Computed values

Formula & Space group & observed & Functional & Elastic stiffness constant C$_{33}$ [GPa] & Elastic stiffness constant C$_{44}$ [GPa] & Elastic stiffness constant C$_{66}$ [GPa] \\
\hline
cubic Hf$_{3}$N$_{4}$ & - & - & r2SCAN+D4 & 416 & 110 & 110 \\
Li2B4O7 & I41cd & C33 = 56.8 GPa (tetragonal (4mm), single crystal), C44 = 58.5 GPa (tetragonal (4mm), single crystal), C66 = 46.4 GPa (tetragonal) & optB86b-vdW & 46.4 & 54.3 & 53.5 \\
pyrochlore La$_{2}$Zr$_{2}$O$_{7}$ & - & - & B3LYP & 277 & 90.8 & 90.8 \\
rock-salt EuS & Fm-3m & C44 = 27.3 GPa (NaCl type, single crystal) & RPBE & 112 & 27.6 & 27.6 \\
Mg10Si3O14(OH)4 & Pnn2 & - & DFT-HSE06 & 288 & 89.7 & 89.2 \\
alpha-AgGaO$_{2}$ & #166 & - & BEEF-vdW & 358 & 14.9 & 66.5 \\
braunite Mn$_{7}$SiO$_{12}$ & - & - & r2SCAN+D4 & 319 & 81.1 & 51.6 \\
fluorite-type SrCl$_{2}$ & #225 & C44 = 9.72 GPa & revPBE+D3 & 68.6 & 8.8 & 8.8 \\
CaF2 & Fm-3m & C44 = 34.7 GPa (cubic, single crystal, 298 K), C66 = 33.8 GPa (fluorite, single crystal) & RPBE & 139 & 22.8 & 22.8 \\
pyrite-type NiS$_{2}$ & #205 & - & AM05 & 168 & 57.6 & 57.6 \\
fluorite-type AuIn$_{2}$ & - & - & revTPSS & 95.6 & 24.4 & 24.4 \\
GaN & - & C33 = 398 GPa (wurtzite, single crystal, bulk), C44 = 101 GPa (wurtzite), C66 = 123 GPa & LAK & 391 & 97.5 & 122 \\
hcp Tb & #194 & C33 = 73.3 GPa (295 K, measured values compiled by Hearmon), C44 = 21.8 GPa (single crystal) & revTPSS & 87.5 & 23.1 & 25.9 \\
alpha-Ti$_{3}$AlC$_{2}$ & - & - & revPBE+D3 & 335 & 143 & 153 \\
rock-salt CaTe & Fm-3m & - & r2SCAN0 & 91.4 & 21.5 & 21.5 \\
skutterudite Ru$_{4}$CeSb$_{12}$ & - & - & RPBE & 183 & 43.8 & 43.8 \\